First-principles data

When Al3InAsSb3 (space group Cm) is calculated with HSE06 (remark: doubtful), the electron band mass is 0.16 m_0.
When AlB2N3 (space group P3m1) (+2% equibiaxial strain in (11-20)) is calculated with PET-OMAD-S (machine-learned potential), the mean κ_lat (T = 300 K) is 81.30 W/m-K, the lattice thermal conductivity perpendicular to the c axis at 300 K is 95.79 W/m-K, the c-axis lattice thermal conductivity at 300 K is 52.32 W/m-K and the lattice thermal conductivity (κxx + κyy + κzz)/3 at 300 K with one isotope per element is 86.01 W/m-K.
We ran PBEsol+D3(BJ) on CaMg3H4As4 (space group P2) (remark: without LO-TO splitting) and found that its maximum zone-center phonon frequency (no LO-TO splitting) is 1956 1/cm.
When CdZn3S4 (space group R3m) is calculated with HSE06, the calculated lowest direct bandgap is 2.689 eV. When Cd0.25Zn0.75S (alloy, P63mc) is measured, the band gap is 3.2 eV (film, optical absorption).
We ran PBEsol on ScInAl2N4 (space group P-4m2) and found that its C13 is 141.7 GPa, its C33 is 217.8 GPa, its C44 is 88.85 GPa, its VRH Poisson's ratio is 0.322, its longitudinal sound velocity vl (polycrystalline) is 7.598 km s⁻¹ and its isotropic aggregate VS is 3.890 km s⁻¹.
When Sr2CdSb2 (space group Cmc21) is calculated with B3LYP+SOC, the V/N is 35.7 A^3/atom.
We ran PBEsol on MnFeAl2 (space group Fm-3m) and found that its D(E) averaged from about 0.2 eV below to about 0.2 eV above EF is 1.152 states/eV per atom, its mean Fermi velocity ⟨vF⟩ is 2.189 10⁵ m/s, its degree of spin polarisation around EF is -83.39 %, its C11 is 162.1 GPa, its C12 is 173.1 GPa and its C44 is 118.2 GPa.
We ran r2SCAN on Zn2AsBr (space group P-4m2) and found that its calculated bandgap is 1.59 eV.